Simulation summary

| formula | symmetry | case | theory | calculated Eg [eV] | expt. |
|---|---|---|---|---|---|
| Mo₆RuAg | Pm3̄ | - | DFT (r2SCAN) | 0.0 | - |
| MgAl₂O₄ spinel | Fd3̄m | - | DFT (LDA) | 5.3 | - |
| Cd₂Si₂P₃As | C2 | - | GW (G0W0 from HSE06) | 2.0 | - |
| BaSiN₂ | I4̄2d | - | GW (G0W0 from r2SCAN) | 3.4 | BaSiN2 (Cmce): optical gap = 4.1 eV (roughly, at an unstated temperature) |
| AgNi₂In | P6₃/mmc | constrained to the MgNi₂In lattice | HSE12 | 0.0 | - |
| AgBC₄P₂N₂ | Cmm2 | - | DSH | 5.8 | - |
| Sc₃TaN₄ | Cmmm | - | OFR2 | 0.0 | - |
| CdAl2Se4 | Cccm | - | hybrid DFT (HSE06) | 0.8 | CdAl2Se4 (I-4): band gap = 3.08 eV (13 K, optical energy gap) |
| Al₂NP | P3m1 | external pressure of 7.5 GPa | hybrid DFT (HSE06) | 0.3 | - |
| AgInAt4 | I-4 | +1.6% biaxial strain in the (001) plane, other dimensions held | r2SCAN0+SOC | 2.2 | - |
| CdGa₄Bi₄Te | R3m | (112̄0) biaxial strain, ε∥ = +3%, ε⊥ = 0 | DFT-PBEsol | 0.0 | - |
| RbCdSbBr₃Cl₃ | P1 | - | DD-RSH-CAM | 5.2 | - |
| MgZr₂ | C2/m | - | hybrid DFT (HSE06) | 0.0 | - |
| TaCo₂P₂ | P3̄m1 | - | hybrid DFT (HSE06) | 0.0 | - |
| chalcopyrite CuInSe₂ | - | - | optB88-vdW | 0.0 | band gap = 1.04 eV (chalcopyrite) |
| InSnP | F4̄3m | - | MS2 | 0.0 | - |